crystal & symmetry & system & functional & remark & result & experiment \\
\hline
tetragonal CrRh$_2$ & I4/mmm & - & HSE06 & - & volume 12.8 Å^3/atom & - \\
tetragonal Ru$_2$CoNiAl$_4$ & P4mm & - & HSE06 & - & E$_f$ -0.73 eV per atom & - \\
triclinic C$_{20}$H$_{16}$ & P$\bar{1}$ & external pressure of 1.5 GPa & HSE06+D3 & doubtful & electron effective mass 3.47 m_0 & - \\
orthorhombic BaSrMg$_2$In$_6$ & C222 & -3% biaxial strain parallel to (001) & r²SCAN & - & distance from Ba to its farthest first-shell neighbor 3.883 Å; perpendicular strain ε$_⊥$ along the (001) normal 2.137 % & - \\
Ti5FeZn4 & P4/mmm & - & PBEsol & - & electronic DOS in a window of about ±0.2 eV centered on the Fermi energy 0.714 states/eV per atom; spin polarization around the Fermi energy 9.75 %; highest spin magnetic moment among all atomic sites 0.462 Bohr magnetons; MCA energy (positive for easy-axis anisotropy) -0.001 meV per atom; magnetocrystalline anisotropy energy density (positive for an easy axis) -0.011 MJ/m³; element-resolved orbital moment for the most magnetic element 0.008 Bohr magnetons & - \\
monoclinic C$_6$H$_8$As$_2$ & P2$_1$/c & - & LDA & - & directionally averaged hole effective mass (harmonic mean) 0.463 m_0 & - \\
cubic TiPdNiGa & F$\bar{4}$3m & - & PBEsol & - & C$_{44}$ 73.19 GPa; Poisson's ratio (Hill) 0.420 & - \\
tetragonal HfRhIn$_5$ & P4/mmm & - & HSE06 & - & lowest ω$_{opt}$(Γ) (< 0 if imaginary) 72.13 cm-1 & - \\
triclinic C$_6$H$_{12}$N$_2$Te$_4$ & P$\bar{1}$ & - & rVV10 & - & compression modulus 20 GPa & - \\
monoclinic Co$_4$NiPt$_3$ & Cm & lattice parameters set to Co$_4$PdPt$_3$ values & r²SCAN & - & net magnetization 1.25 μB/atom & - \\
monoclinic TiZr$_2$Se$_3$Te$_2$S & Cm & - & LDA & - & electronic DOS in a window of about ±0.2 eV centered on the Fermi energy 0.261 states/eV per atom & - \\
rock-salt ZnS & Fm-3m & - & r2SCAN+D3(BJ) & doubtful: the gap is so narrow that the bands may be crossed or inverted & calculated direct band gap 2.863 eV & ZnS (cubic, F-43m): band gap 3.68 eV (298 K) \\
Ag4Cd2SnGeS8 & Pm & - & r²SCAN & - & volume 23.8 Å^3/atom & - \\
tetragonal WMn$_2$Zn & P4/mmm & - & HSE06 & doubtful; without LO-TO splitting & top zone-centre optical mode 239 cm-1 & - \\
Ru7Cu & Fm-3m & - & MACE-MPA-0 (machine-learned potential) & without LO-TO splitting & top zone-centre optical mode 187 cm-1 & - \\
hexagonal Zr$_6$GaP$_2$ & P$\bar{6}$2m & - & r²SCAN & doubtful: the average over energy may be far from the value at the Fermi level itself, and can even change the other way & electronic DOS in a window of about ±0.2 eV centered on the Fermi energy 0.301 states/eV per atom & - \\
monoclinic TaCoIrAl$_5$ & P2 & Pmm2 site ordering & r²SCAN & - & volume 14.3 Å^3/atom & - \\
hexagonal ordered Ta$_{0.5}$Nb$_{0.5}$C & P$\bar{6}$m2 & - & SCAN & - & volume 11.0 Å^3/atom & - \\
C14H8S6 & P21/c & - & r2SCAN+D3(BJ) & - & lowest ω$_{opt}$(Γ) (< 0 if imaginary) 15.45 cm-1 & - \\
cubic IrNi & Pm$\bar{3}$m & - & r²SCAN & - & compression modulus 304 GPa & - \\
monoclinic In$_4$Bi$_3$PS$_4$ & Cm & - & PBEsol & - & volume 27.3 Å^3/atom & - \\
monoclinic Pb$_3$Sb$_2$O$_8$ & C2/m & -1.5% biaxial strain parallel to (001) & r2SCAN+rVV10 & - & electron effective mass 0.44 m_0 & - \\
monoclinic Co$_2$Cu$_3$Fe$_3$ & Pm & - & PET-OMat-S (machine-learned potential) & - & E$_f$ 0.11 eV per atom & - \\
tetragonal Ni$_2$CuIn & P4/mmm & - & PBEsol+DMFT & - & largest long-lived d-shell local moment in the paramagnetic state 0.061 Bohr magnetons; maximum instantaneous local moment of a d shell 0.967 Bohr magnetons; quasiparticle mass enhancement factor m*/m$_b$ 1.355 & - \\
trigonal Mn$_2$Co$_3$In & P$\bar{3}$m1 & - & SOGGA & - & net magnetization 1.35 μB/atom & - \\
MgZnSiAl2 & I4mm & +2% uniaxial strain along [110] & PBEsol & - & R at 589 nm 68.57 %; RI at 589 nm 5.193; 589 nm extinction coefficient 5.266; 193 nm extinction coefficient 2.116 & - \\
tetragonal MgPd$_5$Al$_4$ & P4/mmm & - & HSE12s & - & electronic DOS in a window of about ±0.2 eV centered on the Fermi energy 0.274 states/eV per atom & - \\
orthorhombic ZrSeTe & I2$_1$2$_1$2$_1$ & [010] axis strained uniaxially by -0.5% & HSE06 & - & lattice parameter a 6.299 Å; unit-cell edge length b 6.466 Å; lattice parameter c 11.39 Å; density 4.264 g/cm3; avg. NN distance r$_{NN}$ 2.602 Å; shortest Se nearest-neighbour distance 2.529 Å & - \\
tetragonal Li$_3$CdSc$_8$Ni$_4$ & I4/mmm & - & PET-OMat-S (machine-learned potential) & - & compression modulus 55 GPa & - \\
cubic La$_6$LuSe$_8$ & Fm$\bar{3}$m & - & HSE06 & without LO-TO splitting & top zone-centre optical mode 187 cm-1 & - \\
α-WB & - & +1% biaxial strain parallel to (110) & r²SCAN & - & volume 10.5 Å^3/atom & unstrained WB (I41/amd): volume 10.27 Å³/atom (diffraction) \\
trigonal YbBr$_2$ & P$\bar{3}$m1 & - & rev-vdW-DF2 & 4f levels left out & directionally averaged hole effective mass (harmonic mean) 1.101 m_0 & - \\